Q: What does HSE12 give for ordered Mg₀.₂₅Cd₀.₇₅O (space group P4̄3m) (under uniaxial strain of +1.5% in the [110] direction, other dimensions fixed) (remark: without LO-TO splitting)?
A: The maximum zone-center phonon frequency (no LO-TO splitting) is 501 cm⁻¹.

Task: estimate the hybrid DFT (HSE06) result for LaYInAl (space group F4̄3m) (fixed LaYInZn cell) (remark: without LO-TO splitting).
Answer: maximum zone-center phonon frequency (no LO-TO splitting) 211 cm⁻¹

Q: What does hybrid DFT (HSE06) give for MgLu₃Y₂ (space group P4/mmm) (remark: without LO-TO splitting)?
A: The maximum zone-center phonon frequency (no LO-TO splitting) is 207 cm⁻¹.

Task: estimate the DFT-PBEsol result for Sc₂Zr₂CoNiZn₂ (space group I4mm) (remark: without LO-TO splitting).
Answer: maximum zone-center phonon frequency (no LO-TO splitting) 255 cm⁻¹

Q: What does SevenNet-l3i5 (machine-learned potential) give for LaBiGa₂O₆ (space group R3) (remark: without LO-TO splitting)?
A: The maximum zone-center phonon frequency (no LO-TO splitting) is 635 cm⁻¹.

Q: What does optPBE-vdW give for ordered NaMgAs₀.₅Sb₀.₅ (space group P4mm) (remark: without LO-TO splitting)?
A: The maximum zone-center phonon frequency (no LO-TO splitting) is 288 cm⁻¹.

Task: estimate the DFT-PBEsol result for Pt4AgTiCu4 (space group Pmmm) (-1.5% biaxial strain in the (100) plane) (remark: without LO-TO splitting).
Answer: maximum zone-center phonon frequency (no LO-TO splitting) 273 cm⁻¹

Task: estimate the DFT-PBEsol result for Ga5As4Sb (space group I-4m2) (remark: without LO-TO splitting).
Answer: maximum zone-center phonon frequency (no LO-TO splitting) 266 cm⁻¹

Q: What does PET-OMAD-S (machine-learned potential) give for K₄CdP₂ (space group R3̄m) (remark: without LO-TO splitting)?
A: The maximum zone-center phonon frequency (no LO-TO splitting) is 345 cm⁻¹.
In the lab, K4CdP2 (R-3m) shows a highest zone-centre phonon of 355 cm⁻¹ (powder, far-infrared absorption).

Q: What does DFT-PBEsol give for Ca₂AuP (space group R3m) (remark: without LO-TO splitting)?
A: The maximum zone-center phonon frequency (no LO-TO splitting) is 266 cm⁻¹.

Task: estimate the PET-OMat-S (machine-learned potential) result for ZrPd5 (space group Cmmm) (remark: without LO-TO splitting).
Answer: maximum zone-center phonon frequency (no LO-TO splitting) 191 cm⁻¹

Task: estimate the DFT-PBEsol result for K₂AcYSe₄ (space group P2/m) (remark: without LO-TO splitting).
Answer: maximum zone-center phonon frequency (no LO-TO splitting) 180 cm⁻¹

Q: What does DFT (r2SCAN) give for BeCdO₂ (space group I4̄2d) (external pressure of 6 GPa) (remark: without LO-TO splitting)?
A: The maximum zone-center phonon frequency (no LO-TO splitting) is 728 cm⁻¹.

Task: estimate the DFT (r2SCAN) result for Ag₂ZnPbO₄ (space group I4̄) (remark: without LO-TO splitting).
Answer: maximum zone-center phonon frequency (no LO-TO splitting) 549 cm⁻¹

Task: estimate the DFT-PBEsol result for AuNi₅Sn₂ (space group I4/mmm) (remark: without LO-TO splitting).
Answer: maximum zone-center phonon frequency (no LO-TO splitting) 258 cm⁻¹

Task: estimate the DFT (r2SCAN) result for W₂SO₅ (space group P4mm) (+1% (110) biaxial strain) (remark: without LO-TO splitting).
Answer: maximum zone-center phonon frequency (no LO-TO splitting) 1048 cm⁻¹

Q: What does PET-OMat-S (machine-learned potential) give for ScAlSn (space group Cmcm) (remark: without LO-TO splitting)?
A: The maximum zone-center phonon frequency (no LO-TO splitting) is 286 cm⁻¹.

Q: What does hybrid DFT (HSE06) give for YCoAl₂ (space group Cmcm) (remark: without LO-TO splitting)?
A: The maximum zone-center phonon frequency (no LO-TO splitting) is 345 cm⁻¹.

Task: estimate the rVV10 result for cuprous sulfide (Cu₂S) (space group C2/m) (remark: without LO-TO splitting).
Answer: maximum zone-center phonon frequency (no LO-TO splitting) 253 cm⁻¹

Task: estimate the DFT (r2SCAN) result for Hf3CN2 (space group Immm) (remark: without LO-TO splitting).
Answer: maximum zone-center phonon frequency (no LO-TO splitting) 618 cm⁻¹

Q: What does hybrid DFT (HSE06) give for ZrTaMo₂Ge₂ (space group P4mm) (remark: without LO-TO splitting)?
A: The maximum zone-center phonon frequency (no LO-TO splitting) is 279 cm⁻¹.

Q: What does PET-OMat-S (machine-learned potential) give for Hf2ZrTi3N6 (space group C2/m) (at 3 GPa) (remark: without LO-TO splitting)?
A: The maximum zone-center phonon frequency (no LO-TO splitting) is 559 cm⁻¹.

Task: estimate the PET-OMat-S (machine-learned potential) result for SbNO (space group Cc) (+1% biaxial strain in the (001) plane, other dimensions held) (remark: without LO-TO splitting).
Answer: maximum zone-center phonon frequency (no LO-TO splitting) 813 cm⁻¹

Task: estimate the PET-OMat-S (machine-learned potential) result for GeSi8C (space group R3m) (+1.5% biaxial strain in the (10-10) plane) (remark: without LO-TO splitting).
Answer: maximum zone-center phonon frequency (no LO-TO splitting) 710 cm⁻¹

Q: What does DFT (r2SCAN) give for La₂NiP₂ (space group I4/mmm) (remark: without LO-TO splitting)?
A: The maximum zone-center phonon frequency (no LO-TO splitting) is 414 cm⁻¹.

Q: What does DFT-PBEsol give for ordered LaHf₀.₅Zr₀.₅NO₂ (space group C2) (remark: without LO-TO splitting)?
A: The maximum zone-center phonon frequency (no LO-TO splitting) is 816 cm⁻¹.

Task: estimate the PET-MAD-S 1.6 (machine-learned potential) result for Ba₂LaZrO₆ (space group C2/m) (external pressure of 12 GPa) (remark: without LO-TO splitting).
Answer: maximum zone-center phonon frequency (no LO-TO splitting) 721 cm⁻¹

Task: estimate the r2SCAN+D3(BJ) result for BiSb₃P₄Te₄ (space group P1) (remark: without LO-TO splitting).
Answer: maximum zone-center phonon frequency (no LO-TO splitting) 415 cm⁻¹

Task: estimate the DFT-PBEsol result for RbBrF6 (space group R-3m) (remark: without LO-TO splitting).
Answer: maximum zone-center phonon frequency (no LO-TO splitting) 556 cm⁻¹
When RbBrF6 (R-3) is measured, the highest zone-centre phonon is 564 cm⁻¹ (powder, Raman spectroscopy at room temperature).

Q: What does DFT-PBEsol give for InGa₃Al₂As₆ (space group Pmm2) (remark: without LO-TO splitting)?
A: The maximum zone-center phonon frequency (no LO-TO splitting) is 365 cm⁻¹.

Q: What does DFT-PBEsol give for MgZn3S4 (space group P3m1) (on the lattice of MgCd3S4) (remark: without LO-TO splitting)?
A: The maximum zone-center phonon frequency (no LO-TO splitting) is 305 cm⁻¹.

Task: estimate the DFT-PBEsol result for Sc4As3S (space group Cmmm) (+2% biaxial strain in the (001) plane, other dimensions held) (remark: without LO-TO splitting).
Answer: maximum zone-center phonon frequency (no LO-TO splitting) 271 cm⁻¹